Simulation summary

PBEsol predicts that ferrous sulfate (FeSO4) [#31] (remark: not the ground state) has a maximum spin magnetic moment on a single atom of 3.458 μ_B. When FeSO4 (CrVO4 type, Cmcm) is measured, the ordered moment is 4.1 μB (for Fe). PBEsol predicts that chromium antimony triselenide (CrSbSe3) [#62] has a maximum spin magnetic moment on a single atom of 2.860 μ_B. r2SCAN gives Mn3NaO6 [#12] a maximum spin magnetic moment on a single atom of 2.549 μ_B. BLYP gives the (100) surface of TiMnO4 [I-4m2] (7.4 Å film) a maximum spin magnetic moment on a single atom of 2.627 μ_B. HSE06 predicts that a neutral missing fluorine atom (2-fold site) in Pb2CsF5 [#139] (32-atom host supercell) (remark: doubtful: the result may have an error that comes from the set-up or the analysis) has a maximum spin magnetic moment on a single atom of 0.081 μ_B. r2SCAN predicts that Ga2MnTa3C2 [#156] has a maximum spin magnetic moment on a single atom of 3.035 μ_B. HSE06 predicts that IrNi2AgO6 [R3] (remark: doubtful) has a maximum spin magnetic moment on a single atom of 1.611 μ_B. LDA predicts that the (001) surface of VGe2O6 [C2/c] (5.2 Å film) has a maximum spin magnetic moment on a single atom of 0.000 μ_B. mBEEF predicts that cesium nickel fluoride (CsNiF3) [#160] has a maximum spin magnetic moment on a single atom of 1.737 μ_B. In the lab, CsNiF3 (P63/mmc) shows an ordered moment of 2.26 μB (for Ni, neutron diffraction). HISS gives a (010)-oriented surface of barium cobaltite (BaCoO3) [#63] (slab thickness = 9.6 Å) a maximum spin magnetic moment on a single atom of 2.201 μ_B. HSE06 gives a germanium atom occupying a boron lattice site in BaBF5 [#31] (1 of 4 replaced) (remark: doubtful) a maximum spin magnetic moment on a single atom of 0.198 μ_B. HSE06 predicts that CoZnO2 [Pc] has a maximum spin magnetic moment on a single atom of 2.626 μ_B.